| crystal | space group | case | theory | remark | result | expt. |
|---|---|---|---|---|---|---|
| YSiI | P-3m1 | - | r2SCAN, for the best-conducting or the mean polarisation | above a zero of ε1 at 2.38 eV that is too damped to count | lowest plasmon energy (best-conducting or mean polarization) 16.09 eV | - |
| MoRaO4 | P2_1/c | temperature: 300 | r2SCAN+U | - | c-axis lattice thermal conductivity at 300 K from the Boltzmann transport equation with r2SCAN+U 0.60 W/m-K | - |
| wurtzite magnesium monosulfide | - | - | r2SCAN | without LO-TO splitting | ω_max(Γ) 340 cm-1 | MgS (Fm-3m): highest zone-centre phonon 240 cm⁻¹ (infrared spectroscopy) |
| BaTeF6 | P-1 | - | r2SCAN+rVV10 | - | net magnetization 0.00 μB per atom | - |
| NbTiScB6 | P-6m2 | - | r2SCAN | - | electrical resistivity of a square nanowire 8 nm wide at 300 K (r2SCAN) 31.2 μΩ cm | - |
| ZnMg2S3 | Cmc2_1 | - | HSEsol | - | average volume per atom 21.3 Å3/atom | - |
| TaYB4 | P6/mmm | (10-13) face | r2SCAN | - | E_surf 2.69 J/m^2 | - |
| Ga2InSe4 | P-3m1 | - | r2SCAN+rVV10 | - | enthalpy of formation -0.66 eV/atom | - |